Calculated properties

fluorite TiO2 (Fm-3m) by rSCAN => volume 9.2 A^3/atom [experiment: TiO2 (P42/mnm): volume = 10.40 Å³/atom (diffraction)]
wurtzite ZnSe (No. 186) by RPBE+D3 => volume 22.9 A^3/atom [experiment: volume = 22.39 Å³/atom (diffraction)]
Ge3SSeTe (Cm) by GGA-PBE => cell parameter a 7.448 angstrom, unit-cell parameter b 4.018 angstrom, unit-cell parameter c 9.799 angstrom, ρ_calc 5.175 g/cm³, average distance from each atom to its closest neighbor 2.623 angstrom, conventional unit-cell parameter β 92.47 °
Ti₃HfSi₃Ge (No. 6), (010) plane strained biaxially by +1.2% by rSCAN => N(E) within ~0.2 eV of EF 0.287 states/eV per atom, elastic strain energy 3.557 meV atom⁻¹, average in-plane normal stress (+ tensile, − compressive) 3.136 GPa
Cd₂BaPAs (No. 99) by GGA-PBE => lowest optical-branch frequency at the BZ center (negative for an imaginary mode) 49.32 cm^-1
2H-CuYO₂ (No. 194), under an applied pressure of 9 GPa by r2SCAN+rVV10 => average electron effective mass 0.77 mₑ
W2SeS6O3 (Cmmm) by r²SCAN => N(E) within ~0.4 eV of EF 0.418 states/eV per atom
GaSBr (No. 59) by GGA-PBEsol => direction-averaged hole mass mh (harmonic mean) 0.655 mₑ
In2GaNAs2 (Imm2), +0.8% biaxial strain in the (010) plane by GGA-PBE => cell parameter a 3.953 angstrom, unit-cell parameter b 12.17 angstrom, unit-cell parameter c 5.654 angstrom, ρ_calc 5.656 g/cm³, average distance from each atom to its closest neighbor 2.298 angstrom, shortest In–X distance (X in the first shell) 2.202 angstrom
KFeBr4 (P4/mmm) by SevenNet-l3i5 (machine-learned potential) => volume 33.4 A^3/atom
MnZr₆Te₂ (No. 189), (101̄0) plane strained biaxially by +3% by LDA => N(E) within ~0.2 eV of EF 0.830 states/eV per atom, spin polarization P close to the Fermi level -11.09 %, maximum spin magnetic moment on a single atom 2.008 μB
W₃Ti₃Sb₂ (No. 155) by GGA-PBEsol => calculated band gap Eg 0.00 eV
alpha-quartz SiO₂ (No. 152), ε_[0001] = +1%, uniaxial by GGA-PBEsol => mean transverse strain ε_trans -0.112 %
Sc₂CaSi₂O₈ (No. 165) by GGA-PBE => ρ_calc 2.692 g/cm³, average distance from each atom to its closest neighbor 1.748 angstrom, cell parameter a 5.378 angstrom, unit-cell parameter c 15.47 angstrom, mean bond length between the Sc site and its 4 nearest neighbours 1.998 angstrom
LuTe₃, free-standing 2D crystal by r²SCAN => average distance from each atom to its closest neighbor 2.852 angstrom, out-of-plane distance between the outermost atoms 7.371 angstrom, cell parameter a 3.860 angstrom, unit-cell parameter b 6.144 angstrom, mean bond length between the Lu site and its 8 nearest neighbours 3.119 angstrom
MoWN₂ (No. 146) by r²SCAN => N(E) within ~0.4 eV of EF 0.433 states/eV per atom